DFT results

| Crystal | Space group | Case | Method | Result | measured |
|---|---|---|---|---|---|
| W2MoSi6 | C222 | Ta substituting for Mo, 1 in 4 | r²SCAN | a 4.608 Å; lattice constant b 7.973 Å; c-axis lattice parameter 6.579 Å; ⟨d⟩ from the doped site to its 10 NNs 2.632 Å; per-atom volume change ΔV/V_0 0.625 % | - |
| ordered PbSe0.5Te0.5 | R-3m, No. 166 | I dopant on a Se site (ISe), 1 out of 7 | GGA-PBE | a 4.562 Å; c-axis lattice parameter 22.31 Å; ⟨d⟩ from the doped site to its 6 NNs 3.420 Å; per-atom volume change ΔV/V_0 2.099 % | - |
| petříčekite (copper diselenide) | - | - | GGA-PBEsol | a 4.971 Å; lattice constant b 6.109 Å; c-axis lattice parameter 3.727 Å | a = 5.025, b = 6.194, c = 3.745 Å (diffraction, on the paper's own axes) |
| WTaTi | Imma, No. 74 | - | GGA-PBEsol | a 5.148 Å; lattice constant b 5.268 Å; c-axis lattice parameter 7.363 Å | - |